DFT results

crystal  symmetry  system  method  result  measured
ScCrGe2  Pbam  -  DFT (r2SCAN)  crystal density 6.02 g cm⁻³; formation energy with respect to competing phases -26 meV atom⁻¹; cohesion energy 4.33 eV atom⁻¹; DOS(EF) 0.37 per eV per atom  -
half-Heusler MgLiSb  F-43m, No. 216  -  DFT (r2SCAN)  bulk elastic modulus 40 GPa  -
VAl2O5(011) surface  Cmcm, No. 63  -  r²SCAN+rVV10  WF 4.6 eV  -
Y2Pt2In  P4/mbm  -  DFT (r2SCAN)  total magnetic moment per atom 0.0 μ_B/atom  -
CaSrO2  R-3m, No. 166  spin-unpolarized  r²SCAN+rVV10  G 69.5 GPa; elastic modulus (E) 171 GPa  -
OsReTa2  Fm-3m, No. 225  -  the RPA on formation and cohesion (on r²SCAN's orbitals)  RPA cohesive energy 8.54 eV atom⁻¹; E_f (RPA) -0.366 eV atom⁻¹  -
RhYTe  F-43m, No. 216  -  DFT (r2SCAN)  volume per atom 23 Å3/atom  -
Ga2Zr5C3  R-3m, No. 166  -  DFT (r2SCAN)  calculated band gap Eg 0.0 eV  -
SrPb2SnTe4  R-3m  -  HSEsol  total magnetic moment per atom 0.0 μ_B/atom  -
ZnBeGe2N4  I-42m  (103) surface  DFT (r2SCAN)  surface energy γ 2.3 J/m2  -
Al5Sb3Te3  Pmm2, No. 25  -  r²SCAN+rVV10  crystal density 4.36 g cm⁻³; formation energy with respect to competing phases 7 meV atom⁻¹; cohesion energy 3.51 eV atom⁻¹  -
In2MgGe2  P-3m1, No. 164  -  DFT (r2SCAN)  enthalpy of formation 0.0 eV atom⁻¹  -
IrLa2O6  P2_1/c, No. 14  -  DFT (r2SCAN)  G 38 GPa; elastic modulus (E) 99 GPa  -
Li4ScF7  F-43m  -  DFT (r2SCAN)  enthalpy of formation -3.5 eV atom⁻¹  -
Sn2Th3N2  C2/m, No. 12  -  derived from the RPA on the volume (on r²SCAN's orbitals)  Th mass concentration at the RPA equilibrium volume 6.73 g cm⁻³  -
Pt2YB(0001) surface  P6_222, No. 180  -  DFT (r2SCAN)  surface energy γ 1.8 J/m2  -
Rh5CaAs3  Cmcm, No. 63  -  DFT (r2SCAN)  crystal density 8.42 g cm⁻³; formation energy with respect to competing phases 130 meV atom⁻¹; cohesion energy 4.83 eV atom⁻¹; DOS(EF) 0.42 per eV per atom  -
KSr(CO3)F (potassium strontium carbonate fluoride)  P-6m2, No. 187  -  DFT (r2SCAN)  enthalpy of formation -2.6 eV atom⁻¹  -
CuCrO2  R-3m  -  r²SCAN+U  enthalpy of formation -1.8 eV atom⁻¹  formation enthalpy -670.8 kJ/mol (delafossite 3R, powder, 298 K, third-law analysis of literature emf data with measured heat capacity)
Al2CS(112) surface  I-42d, No. 122  -  DFT (r2SCAN)  surface energy γ 1.6 J/m2  -
La2Sr2O5  Cmcm, No. 63  -  DFT (r2SCAN)  total magnetic moment per atom 0.0 μ_B/atom  -
CoBaSbH2  P6_3/mmc, No. 194  -  DFT (r2SCAN)  total magnetic moment per atom 0.0 μ_B/atom  -
Hg2Mg5La  Immm, No. 71  -  DFT (r2SCAN)  enthalpy of formation -0.3 eV atom⁻¹  -
cubic V2AlO4(110) surface  -  -  DFT (r2SCAN)  WF 4.4 eV  -
ScAsO3  R3c, No. 161  -  DFT (r2SCAN)  volume per atom 12 Å3/atom  -
Tl3Mn(101) surface  P4_2/mnm, No. 136  -  DFT (r2SCAN)  WF 3.8 eV  -
HgCu4Er  F-43m, No. 216  -  DFT (r2SCAN)  enthalpy of formation -0.3 eV atom⁻¹  -
CuCaSb  P6_3/mmc, No. 194  -  r²SCAN+rVV10  total magnetic moment per atom 0.0 μ_B/atom  -
Y2NICl2  C2/m, No. 12  -  diffusion Monte Carlo on cohesion (with LDA's fixed nodes)  DMC atomization energy per atom 5.13 eV atom⁻¹  -
FeSb2 (iron diantimonide)  Pnnm, No. 58  -  PBEsol+DMFT at 600 K with a fixed double counting  percentage of magnetic-ion-derived states at the poorer edge of the DMFT gap Eg, reported as 0 if Eg is zero or set by a wide band 0.00 %  -
Pd4SrSi  P6/mmm, No. 191  -  DFT (r2SCAN)  crystal density 8.19 g cm⁻³; formation energy with respect to competing phases 32 meV atom⁻¹; cohesion energy 4.49 eV atom⁻¹; DOS(EF) 0.38 per eV per atom  -
chalcopyrite copper gallium diselenide  -  -  hybrid DFT (HSE06)  calculated band gap Eg 1.4 eV  band gap 1.67 eV (chalcopyrite, direct)